ScLaO3 in P-6m2 | r2SCAN+D3(BJ) | ⟨ε_∞⟩ 3.680 | directionally averaged long-wavelength refractive index 1.918 [expt.: ScLaO3 (Pnma): refractive index = 2.15 (film, ellipsometry at 400 nm)]
ZrSi7 in Fm-3m | HSE06 (remark: doubtful) | DOS near E_F (about ±0.2 eV) 0.339 states/eV per atom
IrGe2 in I4/mcm | PBEsol | cell volume per atom 15.7 A^3/atom
TlPbRbBr6 in P312 | PBEsol+D3 (remark: doubtful: it relaxed to a cell whose proportions differ from the given one's by over 8%) | ΔH_f -1.34 eV atom⁻¹
Al2Ga2P3Sb in R3m | LDA (remark: doubtful: the gap is so narrow that the bands may be crossed or inverted) | calculated band-gap energy 0.08 eV
Sn5Si3 in Pm | PBEsol | calculated band-gap energy 0.00 eV
Pt3Ge2 in P-3m1, in the Rh3Ge2 lattice | HSE06 | calculated band-gap energy 0.00 eV
2H-SiC, uniaxial strain ε = -1.5% along [0001] | PBEsol | cell volume per atom 10.2 A^3/atom [expt.: unstrained SiC (P63mc): volume = 10.34 Å³/atom (diffraction)]
SrMgPO4F in C2/c | PBEsol0 | cell volume per atom 11.9 A^3/atom
CuCsI2 in P4/nmm | HSE06 | calculated band-gap energy 1.76 eV
Si3Ge2Sn in I-4m2, -3.6% strain along the [001] axis, no transverse cell relaxation | PBEsol | lowest q = 0 optical phonon frequency ν_opt (minus sign if imaginary) 50.88 1/cm
Sn5Se4Te in Immm | LDA (remark: doubtful: it includes the strain energy of another functional's geometry) | ΔH_f -0.41 eV atom⁻¹
Na3SbS4 in P-43m | HSE06 | calculated lowest direct band-gap energy E_dir 2.881 eV | harmonic mean of the directional hole effective masses 2.557 mₑ | G_Hill 7.58 GPa | Hill-averaged Young's modulus 20.58 GPa | C11 32.11 GPa | C12 19.98 GPa
AgIn3P2Te2 in P-4m2 | HISS+SOC | cell volume per atom 29.1 A^3/atom
LaSeO in I4/mmm | r2SCAN | cell volume per atom 22.3 A^3/atom
Si4GeSn3 in Amm2 | HISS+SOC | electron effective mass 0.11 mₑ
Cu3Au-type Cu3Pt, uniaxial strain ε = +2% along [110] | MEAM (force field) | cell volume per atom 12.8 A^3/atom
Cs2KCo3Se6 in C2/m, +2.4% biaxial strain in the (100) plane | r2SCAN | E(ε) − E(0) 6.938 meV/atom | mean biaxial stress (tension positive) 1.916 GPa
Au2ZnSiS4 in Pmn21 | PBEsol | ⟨ε_∞⟩ 8.498 | directionally averaged long-wavelength refractive index 2.915
AlCu2Ba in R-3m, uniaxial strain ε = +2.25% along [0001] | HSEsol | calculated band-gap energy 0.00 eV
PdSiS3 in C2/m | r2SCANh | calculated lowest direct band-gap energy E_dir 2.397 eV
Ge2S3 in C2/m | r2SCAN+rVV10 | ΔH_f -0.32 eV atom⁻¹
Ag2ZnPbTe4 in I-42m | PET-MAD-S 1.6 (machine-learned potential) | cell volume per atom 33.1 A^3/atom
B2 NiAl in Pm-3m, +4.5% shear strain between [110] and [001] | PBEsol+DMFT | calculated band-gap energy 0.00 eV [expt.: unstrained NiAl (CsCl structure, Pm-3m): band gap = 0 eV (metallic, no gap)]
CdB2GeO6 in R-3 | PBEsol | cell volume per atom 9.7 A^3/atom
AlGa2P2As in P-3m1 | PET-OMAD-S (machine-learned potential) | lowest q = 0 optical phonon frequency ν_opt (minus sign if imaginary) 60.47 1/cm
Zn3Pt2Nb in P4/mmm | PBEsol | intrinsic resistivity at 300 K 11.1 micro-ohm cm
Cd3ScLuLa in I4/mmm | MACE-MPA-0 (machine-learned potential) | ΔH_f -0.30 eV atom⁻¹
TiPdPb in F-43m | LDA | calculated lowest direct band-gap energy E_dir 1.174 eV
Rb2CuAuC4 in Pmmm | WC | ΔH_f 0.37 eV atom⁻¹
MoSc2C2 in C2/c | MACE-MPA-0 (machine-learned potential) (remark: without LO-TO splitting) | highest optical phonon frequency at Γ 642 1/cm
FeV5 in P4/mmm | MACE-MPA-0 (machine-learned potential) | lowest q = 0 optical phonon frequency ν_opt (minus sign if imaginary) 119.7 1/cm